DFT results

Within PBEsol on HSE06 bands with spin–orbit coupling, GaAlS2Se (Cm, #8) (uniaxially strained by +1.2% along [010]) is found to have an electron mobility averaged over all directions at 300 K of 220.3 cm² V⁻¹ s⁻¹, an electron mobility μe in the loading direction at T = 300 K of 242.6 cm² V⁻¹ s⁻¹, a μn (⊥ stress, avg., 300 K) of 209.1 cm² V⁻¹ s⁻¹, a directionally averaged hole mobility at 300 K of 14.79 cm² V⁻¹ s⁻¹, a μh along the stress axis at 300 K of 28.18 cm² V⁻¹ s⁻¹ and an average μh normal to the stress axis at 300 K of 8.101 cm² V⁻¹ s⁻¹.
ScInAl2N4 (Cm, #8) was studied in PBEsol on HSE06 bands with spin–orbit coupling, where its electron mobility averaged over all directions at 300 K equals 74.54 cm² V⁻¹ s⁻¹.
Experiment gives unstrained ZnO (wurtzite, P63mc) an electron mobility of 200 cm²/(V s) (bulk). Within PBEsol on HSE06 bands with spin–orbit coupling, ZnO (P42/mnm) (+0.8% uniaxial strain along [001]) is found to have an electron mobility averaged over all directions at 300 K of 373.8 cm² V⁻¹ s⁻¹, an electron mobility μe in the loading direction at T = 300 K of 433.0 cm² V⁻¹ s⁻¹ and a μn (⊥ stress, avg., 300 K) of 344.1 cm² V⁻¹ s⁻¹.
Within PBEsol on HSE06 bands with spin–orbit coupling, GeSi7 (P-43m) (-1.2% uniaxial strain along [111]) (remark: doubtful) is found to have an electron mobility averaged over all directions at 300 K of 1945 cm² V⁻¹ s⁻¹, an electron mobility μe in the loading direction at T = 300 K of 1115 cm² V⁻¹ s⁻¹, a μn (⊥ stress, avg., 300 K) of 2361 cm² V⁻¹ s⁻¹, a directionally averaged hole mobility at 300 K of 1719 cm² V⁻¹ s⁻¹, a μh along the stress axis at 300 K of 3856 cm² V⁻¹ s⁻¹ and an average μh normal to the stress axis at 300 K of 650.4 cm² V⁻¹ s⁻¹.
In the lab, CdGa2S4 (I-4) shows an electron mobility of 60 cm²/(V s) (single crystal) and an electron mobility of 60 cm²/(V s) (thiogallate, 298 K, rough value). defect chalcopyrite CdGa2S4 (I-4) was studied in PBEsol on HSE06 bands with spin–orbit coupling, where its electron mobility averaged over all directions at 300 K equals 247.7 cm² V⁻¹ s⁻¹, its μn (⊥ c, T = 300 K) equals 260.4 cm² V⁻¹ s⁻¹, its 300 K electron mobility along the crystallographic c-axis equals 222.1 cm² V⁻¹ s⁻¹, its directionally averaged hole mobility at 300 K equals 11.12 cm² V⁻¹ s⁻¹, its in-plane (ab) hole mobility at 300 K equals 11.08 cm² V⁻¹ s⁻¹ and its c-axis hole mobility at 300 K equals 11.21 cm² V⁻¹ s⁻¹.
Within PBEsol on HSE06 bands with spin–orbit coupling, GeSiC2 (P-4m2) (at 10 GPa) (remark: doubtful) is found to have an electron mobility averaged over all directions at 300 K of 1687 cm² V⁻¹ s⁻¹, a μn (⊥ c, T = 300 K) of 1285 cm² V⁻¹ s⁻¹, a directionally averaged hole mobility at 300 K of 437.3 cm² V⁻¹ s⁻¹, an in-plane (ab) hole mobility at 300 K of 439.8 cm² V⁻¹ s⁻¹ and a c-axis hole mobility at 300 K of 432.2 cm² V⁻¹ s⁻¹.
Within PBEsol on HSE06 bands with spin–orbit coupling, CaZrN2 (R-3m, #166) (under biaxial strain of +1% in the (0001) plane) (remark: doubtful) is found to have an electron mobility averaged over all directions at 300 K of 273.5 cm² V⁻¹ s⁻¹, an average electron mobility in the strained plane at 300 K of 277.7 cm² V⁻¹ s⁻¹, a μe at 300 K (⊥ strained plane) of 264.9 cm² V⁻¹ s⁻¹, a directionally averaged hole mobility at 300 K of 143.8 cm² V⁻¹ s⁻¹, a μh (strain-plane average, 300 K) of 172.7 cm² V⁻¹ s⁻¹ and a mobility of holes along the normal to the strained plane at T = 300 K of 86.00 cm² V⁻¹ s⁻¹.
Measurements on Al0.5Ga0.5N (alloy, P63mc) find an electron mobility of 74 cm²/(V s) (film, 4.4e+18 carriers per cm³, n-type, Si-In co-doped) and an electron mobility of 33.6 cm²/(V s) (film, doped, 1.4e+18 carriers per cm³, 295 K, Hall mobility, van der Pauw Hall effect). Measurements on Al0.5Ga0.5N (alloy, wurtzite, P63mc) find a hole mobility of 2.7 cm²/(V s) (film, 2.2e+17 carriers per cm³, p-type, Mg-doped, on AlN/sapphire template). Within PBEsol on HSE06 bands with spin–orbit coupling, CuAu-ordered GaAlN2 (P-4m2) is found to have an electron mobility averaged over all directions at 300 K of 1108 cm² V⁻¹ s⁻¹, a μn (⊥ c, T = 300 K) of 1183 cm² V⁻¹ s⁻¹, a 300 K electron mobility along the crystallographic c-axis of 956.8 cm² V⁻¹ s⁻¹, a directionally averaged hole mobility at 300 K of 69.88 cm² V⁻¹ s⁻¹, an in-plane (ab) hole mobility at 300 K of 74.22 cm² V⁻¹ s⁻¹ and a c-axis hole mobility at 300 K of 61.20 cm² V⁻¹ s⁻¹.
Within PBEsol on HSE06 bands with spin–orbit coupling, ordered CdSe0.5Te0.5 (P-4m2, #115) (uniaxially strained by -2.25% along [001]) is found to have an electron mobility averaged over all directions at 300 K of 967.6 cm² V⁻¹ s⁻¹, an electron mobility μe in the loading direction at T = 300 K of 987.0 cm² V⁻¹ s⁻¹, a μn (⊥ stress, avg., 300 K) of 957.9 cm² V⁻¹ s⁻¹, a directionally averaged hole mobility at 300 K of 63.05 cm² V⁻¹ s⁻¹, a μh along the stress axis at 300 K of 58.60 cm² V⁻¹ s⁻¹ and an average μh normal to the stress axis at 300 K of 65.27 cm² V⁻¹ s⁻¹.
Within PBEsol on HSE06 bands with spin–orbit coupling, ordered AlP0.5Sb0.5 (P3m1, #156) (under an applied pressure of 4 GPa) is found to have an electron mobility averaged over all directions at 300 K of 422.9 cm² V⁻¹ s⁻¹, a μn (⊥ c, T = 300 K) of 491.5 cm² V⁻¹ s⁻¹, a 300 K electron mobility along the crystallographic c-axis of 285.8 cm² V⁻¹ s⁻¹, a directionally averaged hole mobility at 300 K of 594.2 cm² V⁻¹ s⁻¹, an in-plane (ab) hole mobility at 300 K of 821.9 cm² V⁻¹ s⁻¹ and a c-axis hole mobility at 300 K of 139.0 cm² V⁻¹ s⁻¹.
zinc-blende Si0.5Ge0.5 was studied in PBEsol on HSE06 bands with spin–orbit coupling, where its electron mobility averaged over all directions at 300 K equals 943.6 cm² V⁻¹ s⁻¹, its electron mobility μe in the loading direction at T = 300 K equals 943.6 cm² V⁻¹ s⁻¹, its μn (⊥ stress, avg., 300 K) equals 943.6 cm² V⁻¹ s⁻¹, its directionally averaged hole mobility at 300 K equals 1422 cm² V⁻¹ s⁻¹, its μh along the stress axis at 300 K equals 1422 cm² V⁻¹ s⁻¹ and its average μh normal to the stress axis at 300 K equals 1422 cm² V⁻¹ s⁻¹.
In the lab, GaS (P63/mmc) shows a hole mobility of 5 cm²/(V s) (single crystal, 298 K, Hall mobility, p-type, under illumination, photo-Hall effect). In the lab, unstrained GaS (P63/mmc) shows an electron mobility of 12 cm²/(V s) (Hall mobility). GaS (R-3m, #166) (uniaxially strained by -3% along [11-20]) was studied in PBEsol on HSE06 bands with spin–orbit coupling (remark: doubtful), where its electron mobility averaged over all directions at 300 K equals 88.61 cm² V⁻¹ s⁻¹, its electron mobility μe in the loading direction at T = 300 K equals 54.87 cm² V⁻¹ s⁻¹, its μn (⊥ stress, avg., 300 K) equals 105.5 cm² V⁻¹ s⁻¹, its directionally averaged hole mobility at 300 K equals 59.65 cm² V⁻¹ s⁻¹, its μh along the stress axis at 300 K equals 13.02 cm² V⁻¹ s⁻¹ and its average μh normal to the stress axis at 300 K equals 82.96 cm² V⁻¹ s⁻¹.
LiNbRhIn (F-43m, #216) was studied in PBEsol on HSE06 bands with spin–orbit coupling, where its electron mobility averaged over all directions at 300 K equals 293.0 cm² V⁻¹ s⁻¹ and its directionally averaged hole mobility at 300 K equals 381.5 cm² V⁻¹ s⁻¹.
Zn3SSe2 (I-4m2) was studied in PBEsol on HSE06 bands with spin–orbit coupling, where its electron mobility averaged over all directions at 300 K equals 598.4 cm² V⁻¹ s⁻¹, its μn (⊥ c, T = 300 K) equals 599.7 cm² V⁻¹ s⁻¹, its 300 K electron mobility along the crystallographic c-axis equals 595.8 cm² V⁻¹ s⁻¹, its average electron mobility in the strained plane at 300 K equals 599.7 cm² V⁻¹ s⁻¹, its μe at 300 K (⊥ strained plane) equals 595.8 cm² V⁻¹ s⁻¹ and its directionally averaged hole mobility at 300 K equals 65.66 cm² V⁻¹ s⁻¹.
Within PBEsol on HSE06 bands with spin–orbit coupling, Na2Be2PAs (P-6m2) is found to have an electron mobility averaged over all directions at 300 K of 52.49 cm² V⁻¹ s⁻¹, a μn (⊥ c, T = 300 K) of 55.30 cm² V⁻¹ s⁻¹, a 300 K electron mobility along the crystallographic c-axis of 46.86 cm² V⁻¹ s⁻¹, a directionally averaged hole mobility at 300 K of 60.81 cm² V⁻¹ s⁻¹, an in-plane (ab) hole mobility at 300 K of 91.13 cm² V⁻¹ s⁻¹ and a c-axis hole mobility at 300 K of 0.163 cm² V⁻¹ s⁻¹.
LiScRhSb (F-43m) was studied in PBEsol on HSE06 bands with spin–orbit coupling, where its electron mobility averaged over all directions at 300 K equals 116.6 cm² V⁻¹ s⁻¹ and its directionally averaged hole mobility at 300 K equals 194.5 cm² V⁻¹ s⁻¹.